Ta3Nb4VC5N3 [Cm]
functional: MACE-MPA-0 (machine-learned potential)
volume per atom: 11.2 Å^3/atom

TaW3Si3Ge [Pmm2]
functional: PBEsol
volume per atom: 15.0 Å^3/atom

GaAl4As4Sb [R3m, no. 160]
functional: PET-MAD-S 1.6 (machine-learned potential)
volume per atom: 24.1 Å^3/atom

CsRbSe3 [Cmc2_1, no. 36]
functional: PBEsol
volume per atom: 34.3 Å^3/atom

Pd4Se [P-42_1c, no. 114]
functional: PBEsol
volume per atom: 15.4 Å^3/atom

LiNbO3 [C2/c, no. 15]
functional: MACE-MPA-0+D3(BJ) (machine-learned potential)
volume per atom: 12.1 Å^3/atom
expt.: LiNbO3 (R3c): volume = 10.62 Å³/atom (300 K, diffraction)

TaNb3V2C6 [C2/m, no. 12]
functional: SevenNet-0 (machine-learned potential)
volume per atom: 10.6 Å^3/atom

NiPtSi [P-62m, no. 189]
functional: PBEsol
volume per atom: 12.9 Å^3/atom